Calculated properties

With DFT-HSE06, we obtain for Cd2Ni3Si in R-3m a bulk modulus of 143 GPa.
With DFT-HSE06, we obtain for Ag2Ga2TeSe3 in C2 an E_form of -0.53 eV/atom.
Calculations on Cd3S2Se in Cmc21 with DFT-r2SCAN yield a one-third of the trace of the high-frequency dielectric tensor of 5.726 and a mean long-wavelength refractive index of 2.393.
Calculations on Mg2N2Sr in P-3m1 (+1.5% uniaxial strain along [1-100]) with MN12-SX yield a theoretical minimum direct band gap of 3.053 eV.
With MACE-MPA-0+D3(BJ) (machine-learned potential), we obtain for AcAgOS in P4/nmm a volume per atom of 18.9 Å3/atom.
Calculations on TiZn2Zr in Fm-3m (on the lattice of HfZrZn2) with DFT-PBEsol yield a density of states within about 0.2 eV of the Fermi energy of 0.406 states/eV per atom, a free-carrier plasma energy averaged over all directions of 1.559 eV and a direction-averaged ρλ of 64.79 10⁻¹⁶ Ω m².
With DFT-PBEsol, we obtain for Li2NaP in Fm-3m (remark: without LO-TO splitting) a maximum zone-center phonon frequency (no LO-TO splitting) of 350 cm-1.
With DFT-PBEsol, we obtain for Ba4PbTe5 in I4/mmm an electron effective mass m* of 0.19 m0.
Calculations on BCaPt3 in P4mm with HSEsol (remark: without LO-TO splitting) yield a maximum zone-center phonon frequency (no LO-TO splitting) of 622 cm-1.
Calculations on tetragonal scheelite BiVO4 in I41/a (-1% uniaxial strain along [001]) with DFT-r2SCAN (remark: without LO-TO splitting) yield a maximum zone-center phonon frequency (no LO-TO splitting) of 825 cm-1. As measured, unstrained BiVO4 (monoclinic scheelite (clinobisvanite), C2/c) has a highest zone-centre phonon of 826 cm⁻¹ (powder, Raman spectroscopy).
Calculations on CsYIn2Br6 in R3 with GW (G₀W₀@r²SCAN) yield a theoretical E_gap of 5.23 eV.
Calculations on stannic sulfide (SnS2) in Pnnm with DFT-PBEsol yield a volume per atom of 24.1 Å3/atom.
With DFT-PBEsol, we obtain for Ta2CoAl3 in R-3m (at 5 GPa) (remark: doubtful) a c-axis Drude plasma frequency of 3.795 eV.
With DFT-r2SCAN, we obtain for BaCaMg in P4/nmm an E_form of -0.04 eV/atom.
With DFT-r2SCAN, we obtain for Al2As2InP in I-4m2 (at 1 GPa) a lowest zone-centre optic mode frequency (negative when imaginary) of 69.31 cm-1, a directionally averaged lattice thermal conductivity κ_L at 300 K of 22.50 W m⁻¹ K⁻¹, a lattice thermal conductivity perpendicular to the c axis at 300 K of 26.30 W m⁻¹ K⁻¹ and a mean κ_lat of the monoisotopic crystal at T = 300 K of 22.54 W m⁻¹ K⁻¹.
Calculations on CTi3 in Immm with SevenNet-0 (machine-learned potential) yield an E_form of -0.55 eV/atom.
With DFT-PBEsol, we obtain for Mg2S2Se3TeZn4 in C2 a hole eff. mass (directional harmonic avg.) of 0.342 m0, a G_H of 23.36 GPa, an E_Hill of 61.93 GPa, a maximum phonon frequency at Γ (simulation cell) of 337.4 cm-1, a mixing energy relative to MgZn2SSe2 and MgZn2STe2 in the Imm2 structure of -0.304 meV per atom and a Hill-averaged Poisson ratio of 0.326.
With optB86b-vdW, we obtain for Cd2Cl5IMn in Cm a maximum local spin moment of 4.417 μ_B.
Calculations on scheelite-type HfSiO4 in I41/a with PET-OMat-S (machine-learned potential) yield a volume per atom of 9.9 Å3/atom. Experimentally, HfSiO4 (I41/amd) has a volume of 10.73 Å³/atom (diffraction).
Calculations on beta-hafnium molybdate (+2% biaxial strain in the (001) plane, other dimensions held) with r²SCAN+rVV10 yield an energy relative to the unstrained structure of 8.416 meV per atom and an average in-plane stress (σ_xx + σ_yy)/2 (tensile > 0) of 5.053 GPa.
Calculations on CMo4N4Ta in P3m1 with DFT-r2SCAN yield a basal-plane resistivity due to electron-phonon scattering at 300 K of 35.11 uOhm cm, a phonon-limited resistivity along the c axis at 300 K of 46.36 uOhm cm, an electron-phonon coupling constant λ of 0.954 and an electron MFP at 300 K of 3.806 nm.
With DFT-PBEsol, we obtain for LaGa3Al2 in P-3m1 (remark: doubtful) a ħω_p,ab of 5.565 eV and a direction-averaged ρλ of 18.83 10⁻¹⁶ Ω m².
With DFT-PBEsol, we obtain for Al5PtTi2 in Cmmm (remark: without LO-TO splitting) a maximum zone-center phonon frequency (no LO-TO splitting) of 382 cm-1.
Calculations on HIOSr in P63mc with SCAN+rVV10 yield a hole eff. mass (directional harmonic avg.) of 0.858 m0.
With DFT-r2SCAN, we obtain for FeB-type hafnium monosilicide in Pnma (+3.38% shear strain between [010] and [100]) (remark: without LO-TO splitting) a maximum zone-center phonon frequency (no LO-TO splitting) of 416 cm-1.
Calculations on Cd3PbS4 in Cm with PET-OMAD-S (machine-learned potential) yield a volume per atom of 25.2 Å3/atom.
Calculations on manganese nickel nitride (Mn3NiN) in P-4m2 with MACE-MPA-0 (machine-learned potential) (remark: doubtful) yield a bulk modulus of 108 GPa.
With DFT-r2SCAN, we obtain for AlIn3P2Sb2 in Pmm2 a volume per atom of 28.7 Å3/atom.
With DFT-r2SCAN, we obtain for CaHfNa2Te4 in P2/m (-1.6% biaxial strain in the (001) plane) a theoretical minimum direct band gap of 0.427 eV.
Calculations on Ge2HfO8Zr in Cmmm with r²SCAN0 yield a theoretical E_gap of 4.35 eV.
Calculations on Mo3Se8W in P-6m2 (+1.5% uniaxial strain along [11-20]) with vdW-DF-cx yield an energy relative to the unstrained structure of 2.340 meV per atom and a tension-positive uniaxial stress of 2.493 GPa.
With DFT-r2SCAN, we obtain for Ba3N2OZn in P4/mmm a lowest zone-centre optic mode frequency (negative when imaginary) of 53.46 cm-1.